Calculated properties

Formula	Space group	System	Method	Result	experimental value
macedonite (lead titanate)	-	ε_[100] = +1%, uniaxial	rev-vdW-DF2	computed minimum direct energy gap 2.667 eV	-
rock-salt calcium telluride	Fm-3m	-	r²SCAN	volume 32.6 Å³/atom	volume = 31.93 Å³/atom (diffraction)